Computed values

## Co2 Ge4 Ni1 Pd1 (space group Pm), +0.75% biaxial strain in the (001) plane
PBE results
volume: 14.3 Å³ per atom

## O4 Ti1 V1 (space group P2)
PBE results
volume: 19.5 Å³ per atom

## Ge1 Si1 (space group Ama2)
PBE results
volume: 22.5 Å³ per atom

## Ge1 Sc1 Zn1 (space group P-62m)
rSCAN results
volume: 17.3 Å³ per atom

## Hf1 Pt1 Se4 (space group P2/m), +0.8% biaxial strain in the (100) plane
PBE+D3(BJ) results
volume: 22.6 Å³ per atom

## cassiterite (SnO2), +0.8% uniaxial strain along [001]
rigid-ion Morse (force field) results
volume: 12.0 Å³ per atom
expt.: unstrained SnO2 (P42/mnm): volume = 11.92 Å³/atom (diffraction)

## RbF (space group P63/mmc)
MS2 results
volume: 27.8 Å³ per atom
expt.: RbF (Fm-3m): volume = 22.43 Å³/atom (diffraction)

## Ga3Al3N4As2 (space group Cm)
PBE results
volume: 14.6 Å³ per atom

## Ga2 La1 Ni1 (space group Cmmm), at 6 GPa
PBEsol results
volume: 18.1 Å³ per atom

## N2 Zr1 (space group Fm-3m), at 6 GPa
PBE results
volume: 11.6 Å³ per atom

## Hf1 O8 Ti1 Zr2 (space group C222)
MACE-MPA-0 (machine-learned potential) results
volume: 14.0 Å³ per atom

## As1 Ga1, -0.8% biaxial strain in the (001) plane
Tersoff (force field) results
volume: 22.4 Å³ per atom
expt.: unstrained As1 Ga1 (F-43m): volume = 22.59 Å³/atom (diffraction)

## Ba2 Bi1 O6 Ta1 (space group Amm2), started as Amm2
PBEsol results
volume: 16.7 Å³ per atom

## YAl7N8 (space group P4/mmm)
MACE-MPA-0 (machine-learned potential) results
volume: 9.6 Å³ per atom

## Ag2 K1 P1 S4 (space group I-42m), +1% biaxial strain in the (100) plane
PBEsol results
volume: 22.1 Å³ per atom
expt.: unstrained Ag2 K1 P1 S4 (I-42m): volume = 22.56 Å³/atom (diffraction)

## Hf1 O6 Sr2 Ti1 (space group P4/mmm), +2.4% uniaxial strain along [001]
MACE-MPA-0+D3(BJ) (machine-learned potential) results
volume: 13.2 Å³ per atom

## ZrSi (space group Fm-3m)
r2SCAN results
volume: 19.7 Å³ per atom
expt.: ZrSi (Cmcm): volume = 17.49 Å³/atom (diffraction)

## Ba1 O1 (space group P4/nmm)
PBE results
volume: 21.8 Å³ per atom

## pyrite-type PdS2 (space group Pa-3)
PBE results
volume: 17.6 Å³ per atom
expt.: PdS2 (Pbca): volume = 18.99 Å³/atom (diffraction)

## C1 N2 Zr3 (space group C2/m)
PET-OMat-S (machine-learned potential) results
volume: 12.4 Å³ per atom

## Mo2 S1 Se2 Te1 (space group P3m1)
PBE+D3(BJ) results
volume: 20.1 Å³ per atom

## Al1 As1 Ga3 P3 (space group R3m), +2% biaxial strain in the (0001) plane
GFN1-xTB (tight binding) results
volume: 23.0 Å³ per atom

## beta-Sn3N4 (space group P63/m), +3% uniaxial strain along [0001]
PET-MAD-S 1.6 (machine-learned potential) results
volume: 17.0 Å³ per atom

## Hf2 Nb1 O8 Si1 (space group Cmm2)
PBE results
volume: 11.3 Å³ per atom